DFT results

* Li4HF3 in Pm-3m: GGA-PBEsol volume 8.0 Å³/atom
* wolframite-type NiMoO4 in P2/c, +1.6% uniaxial strain along [010], other dimensions held: r²SCAN magnetic moment 0.33 μB/atom
* LuNi<sub>4</sub>Ga<sub>2</sub>Al in No. 166, biaxial ε<sub>∥</sub> = +1%, (10-10) plane: HSE06 density of states within about 0.2 eV of the Fermi level 0.329 states/eV per atom, energy relative to the unstrained cell 1.520 meV/atom, mean in-plane stress, positive in tension 1.765 GPa
* MoTlF<sub>6</sub> in No. 225: r²SCAN density 3.378 g/cm³, mean distance to the nearest neighbour 2.004 Å, lattice constant a 9.339 Å, mean distance from the Tl site to its 6 nearest neighbours 2.776 Å
* HfScIr2 in P42/mmc: MACE-MPA-0 (machine-learned potential) (remark: doubtful: the cell is unstable against strain in DFT) shear modulus (Hill average) 35.09 GPa, Young's modulus (Hill average) 98.35 GPa, Poisson's ratio (Hill average) 0.402, longitudinal speed of sound in a polycrystal 3.822 km/s, transverse speed of sound in a polycrystal 1.550 km/s, elastic Debye temperature 202.1 K
* ZrTa4Mo in Amm2: MACE-MPA-0 (machine-learned potential) shear modulus (Hill average) 34.99 GPa, Young's modulus (Hill average) 98.32 GPa, Poisson's ratio (Hill average) 0.405, longitudinal speed of sound in a polycrystal 3.994 km/s, transverse speed of sound in a polycrystal 1.596 km/s, elastic Debye temperature 204.1 K
* ordered Hg<sub>0.6</sub>Zn<sub>0.4</sub>S in No. 119, uniaxial strain ε = +1% along [001]: r²SCAN hole mass (harmonic mean over directions) 0.197 m_e, energy relative to the unstrained cell 0.252 meV/atom, uniaxial stress, positive in tension 0.380 GPa
* CaPt2GaPb in P4/nmm, -2.4% biaxial strain in the (001) plane: optB88-vdW density of states within about 0.2 eV of the Fermi level 0.460 states/eV per atom
* ordered Zn<sub>0.75</sub>Cd<sub>0.25</sub>S<sub>0.5</sub>Se<sub>0.5</sub> in No. 166: r²SCAN-L (remark: doubtful: it includes the strain energy of another functional's geometry) formation energy -0.57 eV/atom
* MgAgGaSe<sub>3</sub> in No. 8: r²SCAN volume 25.4 Å³/atom
* PtN<sub>2</sub> in No. 205, under biaxial strain of -1.5% in the (111) plane, other dimensions fixed: GGA-PBEsol hole mass (harmonic mean over directions) 0.284 m_e, energy relative to the unstrained cell 10.20 meV/atom, mean in-plane stress, positive in tension -12.28 GPa
* Al2Ga2PAs3 in F-43m: LDA calculated smallest direct gap 0.998 eV
* ordered Cd<sub>0.5</sub>Hg<sub>0.5</sub>S in No. 33, biaxial ε<sub>∥</sub> = -0.75%, (001) plane: DD-r²SCANH+SOC calculated smallest direct gap 1.514 eV
* Mn<sub>6</sub>BGe<sub>2</sub> in No. 189, uniaxially strained by +1.5% along [11-20], zero transverse strain: r²SCAN density of states within about 0.2 eV of the Fermi level 0.465 states/eV per atom, spin polarisation near the Fermi level -41.87 %, largest spin moment on one atom 3.410 μB, energy relative to the unstrained cell 2.021 meV/atom, uniaxial stress, positive in tension 3.329 GPa
* B2 CoSi, uniaxial strain ε = +0.8% along [001]: GW (G0W0@PBEsol) density of states within about 0.2 eV of the Fermi level 0.832 states/eV per atom, spin polarisation near the Fermi level -59.25 %
* A15 V<sub>3</sub>Ir, under biaxial strain of +2.4% in the (110) plane, other dimensions fixed: GGA-PBEsol energy relative to the unstrained cell 26.18 meV/atom, mean in-plane stress, positive in tension 12.69 GPa
* HfFeMg<sub>4</sub> in No. 216: HISS (remark: not the ground state) magnetic moment 0.10 μB/atom
* V2TaNbO8 in Cmm2, spins ferromagnetic: r²SCAN formation energy -2.93 eV/atom
* Ta<sub>4</sub>IrZn<sub>3</sub> in No. 47: r²SCAN density of states within about 0.2 eV of the Fermi level 0.448 states/eV per atom
* AgAlSe2 in P-4m2, -1.5% biaxial strain in the (001) plane: GGA-PBEsol volume 23.8 Å³/atom [measured: unstrained AgAlSe2 (I-42d): volume 23.83 Å³/atom (diffraction)]
* Ba<sub>3</sub>Ga<sub>4</sub>Pb<sub>2</sub> in No. 12: v2-sregTM density of states within about 0.2 eV of the Fermi level 0.430 states/eV per atom
* Mn<sub>2</sub>Co<sub>2</sub>Al<sub>7</sub> in No. 12, biaxial ε<sub>∥</sub> = -2%, (001) plane: GGA-PBEsol (remark: doubtful: this method may have relaxed the cell to another structure than the given one) density of states within about 0.4 eV of the Fermi level 0.625 states/eV per atom, largest spin moment on one atom 0.001 μB
* ordered In<sub>0.25</sub>Al<sub>0.75</sub>S in No. 186, biaxial ε<sub>∥</sub> = +3%, (0001) plane: PET-MAD-S 1.6+D3(BJ) (machine-learned potential) volume 23.6 Å³/atom
* RbGaBr<sub>6</sub> in No. 1: r²SCAN formation energy -1.17 eV/atom